Calculated properties

| Compound | Space group | Case | Method | Remark | Result | experimental value |
|---|---|---|---|---|---|---|
| ScHg2AgSe4 | I-42m | in the AgHg2AlSe4 lattice | LDA | without LO-TO splitting | highest phonon wavenumber at q = 0 (without LO–TO splitting) 304 1/cm | - |
| ordered MgS0.5Se0.5 | R-3m | pressurized to 5 GPa | mBEEF | - | average volume per atom 18 Å³/atom | - |
| cadmium silicon phosphide (CdSiP2) | Pna21 | in the ZnSiP2 lattice | HSE06 | - | lowest zone-centre optic mode frequency (negative when imaginary) 48.63 1/cm | - |
| ε-SnCu3 | Pmmn | - | r2SCAN | - | a-axis lattice constant 4.280 Å; b-axis lattice constant 5.477 Å; lattice parameter c 4.788 Å; crystal density 9.153 g/cc; mean nearest-neighbour distance 2.609 Å | a = 4.32, b = 5.49, c = 4.74 Å (diffraction, on the paper's own axes), density 8.9 g/cm³ (orthorhombic Cu3Ti type) |
| F | Fmmm | - | HSE06+D3 | doubtful: two programs disagree under rVV10 | calculated band gap 6.0 eV | - |
| ordered Hf0.5Zr0.5SnTe4 | I-4m2 | - | PBEsol | - | lowest zone-centre optic mode frequency (negative when imaginary) -51.38 1/cm | - |
| Pb2Li2Se3 | C2/m | - | LDA | - | ΔHf -0.8 eV/atom | - |
| LiAuNb | Cmme | pressurized to 12 GPa | r²SCAN+rVV10+SOC | - | average volume per atom 14 Å³/atom | - |